Simulation summary

crystal & symmetry & case & method & remark & result & lab value \\
\hline
RbBe2BO3F2 & R32 & on the lattice of KBe2BO3F2 & HSE06@PBE & - & calculated bandgap 8.3 eV & unstrained RbBe2BO3F2 (R32): optical gap = 7.75 eV (UV absorption edge) \\
TlLaHgBr6 & P312, #149 & pressurized to 1 GPa & SevenNet-0 (machine-learned potential) & - & lowest optical phonon frequency at Γ (imaginary shown as negative) 11.38 cm^-1 & - \\
In3GaS4Te2 & P1, #1 & - & PET-OMat-S (machine-learned potential) & - & polycrystalline transverse sound velocity 1.639 km/s; Debye temperature from elastic constants 171.9 K & - \\
InGaNBi & P3m1, #156 & - & HSE12s & - & B0 37 GPa & - \\
NbW3Mo2C3 & P3m1, #156 & - & PBEsol & without LO-TO splitting & maximum zone-center phonon frequency (no LO-TO splitting) 658 cm^-1 & - \\
ScInN2 & I41/amd & at 2.5 GPa & r2SCAN & - & volume 12 Å3/atom & - \\
ordered Sr0.8Ca0.2S & I4/mmm, #139 & - & WC & doubtful & me* 0.38 m_e & - \\
Na3HF2 & P-3m1 & - & PET-MAD-S 1.6 (machine-learned potential) & - & lowest optical phonon frequency at Γ (imaginary shown as negative) 122.2 cm^-1 & - \\
MgZr3P & Pm-3m & - & LDA & - & heat of formation -0.4 eV atom⁻¹ & - \\
Ti4IrAg & P4/mmm, #123 & pressurized to 2 GPa & HSE06 & - & calculated bandgap 0.0 eV & - \\
ordered Ga0.5In0.5As & R-3m, #166 & - & HSE06 & - & heat of formation -0.1 eV atom⁻¹ & - \\
fluorite-type CoSi2 & Fm-3m & -1% uniaxial strain along [111] & PBEsol & - & bulk resistivity at room temperature 9 μΩ cm & unstrained CoSi2 (fluorite, Fm-3m): resistivity = 15 μΩ cm (298 K, approximate) \\
BaFeO3 & Pm-3m & -0.75% biaxial strain in the (001) plane & LDA+U & - & magnetic moment per atom 0.8 μ_B/atom & unstrained BaFeO3 (cubic perovskite, Pm-3m): saturation moment per atom = 0.7 μB (powder, in a saturating field, magnetisation) \\
LuTlSSe & P-6m2 & - & B1WC & - & calculated bandgap 1.7 eV & - \\
HfV3P2 & I4mm, #107 & -1.5% (110) biaxial strain & HSE06 & - & density of states within about 0.2 eV of the Fermi energy 0.462 states/eV per atom; energy relative to the unstrained structure 10.02 meV per atom; average in-plane stress (σxx + σyy)/2 (tensile > 0) -8.066 GPa & - \\
Mg6TlGaN & F-43m & - & optPBE-vdW & - & calculated bandgap 0.0 eV & - \\
Mg7CdO8 & R-3m & - & PBEsol & - & lowest optical phonon frequency at Γ (imaginary shown as negative) 70.60 cm^-1; average κL at 300 K 14.65 W/m·K; lattice thermal conductivity perpendicular to the c axis at 300 K 18.05 W/m·K; lattice thermal conductivity κL along c at 300 K 7.862 W/m·K; isotropic average of the lattice thermal conductivity tensor at 300 K in the absence of isotopic disorder 15.56 W/m·K & - \\
Al2WO6 & P-31m & at 5 GPa & B3PW91 & - & calculated bandgap 4.2 eV & - \\
Ti2MoAl5 & Pmmm & - & PET-OMAD-S (machine-learned potential) & without LO-TO splitting & maximum zone-center phonon frequency (no LO-TO splitting) 366 cm^-1 & - \\
AsAt3 & R-3, #148 & pressurized to 3 GPa & rVV10 & - & volume 36 Å3/atom & - \\
Mg3NbIr4 & P4/mmm, #123 & - & PBEsol & - & lowest optical phonon frequency at Γ (imaginary shown as negative) 100.8 cm^-1; basal-plane resistivity due to electron-phonon scattering at 300 K 6.315 μΩ cm; phonon-limited resistivity along the c axis at 300 K 3.759 μΩ cm; λep 0.132; electron mean free path λ (300 K) 32.19 nm & - \\
Ag3Cu & I4/mmm, #139 & - & EAM (force field) & - & volume 16 Å3/atom & - \\
MoRuSi & I4mm & - & r2SCAN+D3(BJ)-ATM & - & volume 13 Å3/atom & - \\
TiV2Ga3 & Cmmm, #65 & +1.2% [010] uniaxial strain & PET-OMAD-S (machine-learned potential) & - & lowest optical phonon frequency at Γ (imaginary shown as negative) 165.5 cm^-1 & - \\